{"compound": "ordered Hf0.5Zr0.5SSe", "space_group": "Cm", "system": "+2.25% [001] uniaxial strain", "method": "PBE+D3(BJ)", "V/N [Å3/atom]": 23.3}
{"compound": "InCuO", "space_group": "Aem2", "system": "uniaxially strained by -3% along [100], zero transverse strain", "method": "PBE", "mean density of states in a window of roughly ±0.4 eV centred on E_F [states/eV per atom]": 0.186, "energy relative to the unstrained structure [meV atom⁻¹]": 4.164, "longitudinal stress in uniaxial tension (+) or compression (−) [GPa]": -2.194}
{"compound": "Al8C3Si3", "space_group": "C2/m", "method": "r2SCAN", "mean density of states in a window of roughly ±0.4 eV centred on E_F [states/eV per atom]": 0.226}
{"compound": "Zr5NiPb3", "space_group": "P6_3/mcm", "method": "PBE", "ΔH_f [eV/atom]": -0.33}
{"compound": "Ru2Cl3Br3", "space_group": "Amm2", "system": "+2.4% biaxial strain in the (001) plane, other dimensions held", "method": "rVV10", "mean density of states in a window of roughly ±0.2 eV centred on E_F [states/eV per atom]": 0.810, "energy relative to the unstrained structure [meV atom⁻¹]": 5.891, "⟨σ_∥⟩ (tension positive) [GPa]": 1.380}
{"compound": "TaSnTe4", "space_group": "P2/m", "method": "PW91", "remark": "doubtful: it includes the strain energy of another functional's geometry", "ΔH_f [eV/atom]": -0.21}
{"compound": "Pt5Se4", "space_group": "P21/c", "system": "-4.5% biaxial strain in the (001) plane", "method": "r2SCAN", "V/N [Å3/atom]": 17.9, "measured": "unstrained Pt5Se4 (P21/c): volume 18.35 Å³/atom (diffraction)"}
{"compound": "NiCuAl4", "space_group": "P4/mmm", "system": "using the PtCuAl4 cell parameters", "method": "PBE", "mean distance to the closest neighbouring atom [Å]": 2.537, "average distance from the Ni site to its 10 nearest neighbors [Å]": 2.599}
{"compound": "CaFe2PAs", "space_group": "I4mm", "system": "uniaxially strained by -3% along [100], zero transverse strain", "method": "PBEsol", "mean distance to the closest neighbouring atom [Å]": 2.353, "shortest P nearest-neighbour distance [Å]": 2.153, "maximum first-shell P–neighbour separation r_max [Å]": 2.178}
{"compound": "güggenite (MgCu2O3)", "method": "PBEsol", "length of lattice vector a [Å]": 4.021, "lattice parameter b [Å]": 9.318, "c [Å]": 3.180, "mass density [g/cm3]": 5.558, "mean distance to the closest neighbouring atom [Å]": 1.925, "shortest O nearest-neighbour distance [Å]": 1.890, "measured": "a = 4, b = 9.35, c = 3.19 Å (diffraction, on the paper's own axes)"}
{"compound": "Sb2SeTe2", "system": "nanosheet, strained +2.4% along both in-plane axes", "method": "r2SCAN", "remark": "without LO-TO splitting", "highest Γ-point phonon frequency [cm-1]": 176}
{"compound": "rutile TaO2", "space_group": "P42/mnm", "system": "at 6 GPa", "method": "PBEsol", "V/N [Å3/atom]": 11.4, "measured": "TaO2 (I41/a) at ambient pressure: volume 11.31 Å³/atom (diffraction)"}
{"compound": "Hf2ZrSSe5", "space_group": "P3m1", "system": "+0.8% (0001) biaxial strain", "method": "LDA", "energy relative to the unstrained structure [meV atom⁻¹]": 1.244, "⟨σ_∥⟩ (tension positive) [GPa]": 1.149}
{"compound": "CuCr2S4 (copper thiochromite)", "space_group": "P2/m", "method": "PBE", "V/N [Å3/atom]": 16.6, "measured": "CuCr2S4 (Fd-3m): volume 16.88 Å³/atom (diffraction)"}
{"compound": "Li2Cl3", "space_group": "R-3c", "method": "r2SCAN", "remark": "doubtful: it includes the strain energy of another functional's geometry", "ΔH_f [eV/atom]": -1.42}
{"compound": "NaAuO", "space_group": "P4/mmm", "method": "WC", "ΔH_f [eV/atom]": -0.72}
{"compound": "B2 CaCd", "space_group": "Pm-3m", "method": "RPBE", "ΔH_f [eV/atom]": -0.35}
{"compound": "anti-CdI2-type dititanium oxide", "method": "SCAN", "mean density of states in a window of roughly ±0.2 eV centred on E_F [states/eV per atom]": 0.340}
{"compound": "MgCdB4H16", "space_group": "Cmm2", "method": "r²SCAN+D3(BJ)", "V/N [Å3/atom]": 8.7}
{"compound": "Mo3ReS8", "space_group": "Imm2", "method": "r²SCAN+rVV10", "mean density of states in a window of roughly ±0.4 eV centred on E_F [states/eV per atom]": 0.230}
{"compound": "ordered Zn2Sn0.5Si0.5O4", "space_group": "I-4", "method": "rigid-ion Morse (force field)", "wavenumber of the lowest-lying optical phonon at the Brillouin zone centre (negative if imaginary) [cm-1]": 95.32}
{"compound": "beta-silicon nitride", "method": "r2SCAN", "remark": "doubtful: it includes the strain energy of another functional's geometry", "ΔH_f [eV/atom]": -1.33, "measured": "formation enthalpy -828 kJ/mol (powder, 298.15 K, fluorine combustion calorimetry)"}
{"compound": "Ti3TaCo12", "space_group": "R-3m", "method": "EAM (force field)", "V/N [Å3/atom]": 12.6}
{"compound": "marcasite-type osmium diphosphide", "system": "-2% [100] uniaxial strain", "method": "LDA", "V/N [Å3/atom]": 14.4, "measured": "unstrained OsP2 (Pnnm): volume 14.45 Å³/atom (120 K, diffraction)"}